| formula | space group | system | theory | calculated VBM–CBM gap [eV] | experiment |
|---|---|---|---|---|---|
| Li3Te4SbO12 | P1 | - | HSE | 3.64 | - |
| double perovskite ScBa2TaO6 | Fm-3m | P4/mmm order with 100% unlike pairs | HSE | 4.66 | ScBa2TaO6 (Fm-3m): band gap = 4.66 eV (powder, diffuse reflectance) |